DFT results

- Li2AgSi2 (space group I41/amd): DFT-r2SCAN volume 15.7 A^3/atom
- NdYSbTe3 (space group Pm): r2SCAN+rVV10 formation energy per atom -1.41 eV atom⁻¹
- NiSc3C4 (space group Immm): DFT-r2SCAN magnetization M 0.00 Bohr magnetons per atom
- Sn2NaBr5 (space group C2/c): r2SCAN+rVV10 lowest zone-center optical phonon frequency 10 cm⁻¹, maximum phonon frequency ω_max at Γ (with NAC) 206 cm⁻¹, mean wavenumber of the polar vibrational modes 29 cm⁻¹
- RuZr6Sb2 (space group P-62m): DFT-PBEsol electrical resistivity of a square nanowire 8 nm wide at 300 K 62.2 μΩ cm
- RuAcGe (space group P4/nmm): DFT-r2SCAN formation energy per atom -0.66 eV atom⁻¹
- LaOBr (space group P4/nmm): optB86b-vdW calculated minimum vertical gap between the valence and conduction bands 3.63 eV; vs measured: optical gap = 5.35 eV (powder, diffuse reflectance edge)
- Hg3TeS2 (space group Imm2), temperature: 300, doping: 20: DFT-r2SCAN conductivity effective mass at an electron concentration of 10²⁰ cm⁻³ and 300 K 0.23 m0, Fermi surface complexity factor at 300 K for an electron concentration of 10²⁰ cm⁻³ 0.6, doping-optimised n-type power factor along the most favourable axis at 300 K for a 10 fs scattering time 1.9 μW/(cm K²), inertial (conductivity) effective mass at 300 K with 10²⁰ holes/cm³ 0.44 m0, Fermi surface complexity factor at 300 K for a hole concentration of 10²⁰ cm⁻³ 2.8, best-axis power factor S²σ at optimal hole doping at 300 K for a relaxation time of 10 fs 17.6 μW/(cm K²)
- InBiTeSe2 (space group R3m): DFT-HSE06 calculated VBM–CBM gap 1.03 eV
- Lu2C2IBr (space group Cm): r2SCAN+rVV10, from the optical spectrum intraband plasma frequency 3.65 eV
- CaTaN2 (space group P63/mmc): DFT-r2SCAN mass per unit volume 8.62 g/cm³, formation energy ΔE_cp relative to the most competing phases 30 meV/atom, density of states at the Fermi level 0.30 per eV per atom
- caesium cyanate (space group P4mm): DFT-r2SCAN highest zone-centre vibrational wavenumber excluding the longitudinal-optical (LO) shift 2210 cm⁻¹, Raman efficiency of the most intense line between 120 and 400 cm⁻¹ 0.0 10⁻⁹ per cm and steradian, total Raman efficiency S_tot in the 120–400 cm⁻¹ window without LO lines 0.0 10⁻⁹ per cm and steradian